Task: estimate the r2SCAN+rVV10 result for As2Cs3Lu (No. 71).
Answer: volume per atom 49.8 Å³/atom

Q: What does our DFT code (r2SCAN) give for a 4H-SiC crystal grown at 1625 °C (anion share 0.2) with Al incorporated at 10^18.4 cm⁻³?
A: The base-10 logarithm of the hole concentration per cm³ is 17.75, the log10 of the compensating charge concentration in cm⁻³ is 12.52 and the solute supersaturation Δμ is -1.07 eV.

Q: What does DFT-r2SCAN give for K2NaScBr6 (R3)?
A: The ρ is 3.23 g cm⁻³, the signed distance to the hull of all other phases (positive above) is 15 meV/atom and the atomisation energy per atom is 3.43 eV per atom.

Task: estimate the DFT-r2SCAN result for BrEu2LaO4 (No. 166).
Answer: formation energy -3.12 eV per atom

Q: What does DFT-r2SCAN give for LaIr4B4 (P42/n)?
A: The ρ is 13.39 g cm⁻³, the signed distance to the hull of all other phases (positive above) is 10 meV/atom, the atomisation energy per atom is 6.99 eV per atom and the total density of states (TDOS) at EF is 0.25 per eV per atom.

Task: estimate the DFT-r2SCAN result for BS3Tb (No. 33) (remark: 4f moments left out).
Answer: net magnetization 0.00 μB per atom

Task: estimate the DFT-HSE06 result for AgFSSr (No. 67).
Answer: calculated minimum vertical gap between the valence and conduction bands 3.04 eV

Q: What does PET-MAD, on structures that it relaxed and DFT didn't give for the (011) facet of LiOs3Si3Ti2 (No. 38) (remark: on the Ti side of (011), with the saddle 0.83 eV below the gas)?
A: The Ea(N2(g) dissociative adsorption, MLIP//MLIP) is 0.00 eV.

Task: estimate the VASP (PBEsol with hybrid band edges) result for GaSe grown at 750 °C (anion share 1) with Cd at a doping level of 10^17 cm⁻³.
Answer: base-10 logarithm of the hole concentration per cm³ 16.22, log10 of the compensating charge concentration in cm⁻³ 16.28, log₁₀ of the solubility C_sol in cm⁻³ 17.33 and solute supersaturation Δμ -0.131 eV

Q: What does VASP (PBEsol with hybrid band edges) give for GaAs with a GaP content of 40% and zinc doping of 10^17.9 cm⁻³, for a growth temperature of 1000 °C and an anion share of 0.7?
A: The base-10 logarithm of the hole concentration per cm³ is 17.81, the acceptor transition level relative to the VBM is 0.0314 eV and the solute supersaturation Δμ is -1.09 eV.

Q: What does DFT-r2SCAN give for GeNi (No. 191) (treated as non-magnetic)?
A: The volume per atom is 13.8 Å³/atom.
Experimentally, GeNi (Pnma) has a volume of 13.40 Å³/atom (diffraction).

Q: What does DFT-HSE06 give for Ba5O11W2 (No. 12)?
A: The calculated minimum vertical gap between the valence and conduction bands is 4.26 eV.

Task: estimate the DFT code (PBE-D4) result for TON-framework SiO2 containing 9 –CF2– bridges.
Answer: bulk modulus under uniform strain 45.5 GPa, static relative permittivity 3.92 and H2O binding energy (BE) 26.5 kJ/mol

Q: What does DFT-r2SCAN give for rock-salt YTe (Fm-3m)?
A: The formation energy is -1.52 eV per atom.

Q: What does HSE06+D3 give for ClCuO (No. 59)?
A: The calculated minimum vertical gap between the valence and conduction bands is 1.94 eV, the ρ is 4.26 g cm⁻³ and the signed distance to the hull of all other phases (positive above) is 305 meV/atom.

Q: What does HSE06+D3 give for AlGaS3 (No. 166)?
A: The net magnetization is 0.00 μB per atom.